DFT results

At the rSCAN level, tetragonal SnTiSe4 (No. 112) (at 4.5 GPa) shows a density of states within about 0.4 eV of the Fermi level of 0.181 states/eV per atom.
At the mBEEF level, C15 UIr2 (remark: doubtful) shows a volume of 17 Å³ per atom. Measurements on it find a volume of 17.64 Å³/atom (diffraction).
According to PBEsol, orthorhombic Sn2Ge3Se2Te3 (No. 44) (uniaxial strain ∥ [001]: +1.5%) has a volume of 27 Å³ per atom.
At the PET-OMat-S (machine-learned potential) level, InGa3P2Sb2 (Cc) shows a volume of 27 Å³ per atom.
According to HSE06, Sr2HfSnSe6 (P4mm) (remark: doubtful: it includes the strain energy of another functional's geometry) has an energy of formation of -1.2 eV per atom.
At the r2SCAN+rVV10 level, orthorhombic MnCo4Al2Cd (No. 47) (remark: doubtful: it includes the strain energy of another functional's geometry) shows an energy of formation of -0.1 eV per atom.
At the HSE06+D3 level, rhombohedral C4F6 (No. 166) (remark: doubtful) shows a mean electron mass of 4.21 electron masses.
At the r2SCAN level, hexagonal zinc sulfide (No. 194) shows a density of 3.442 g/cm³, a mean distance to the nearest neighbour of 2.240 Å, a lattice constant a of 3.864 Å, a lattice constant c of 21.81 Å and a mean distance from the Zn site to its first shell of neighbours of 2.388 Å. Measurements on ZnS (wurtzite, P63mc) find a density of 4 g/cm³ (293 to 298 K).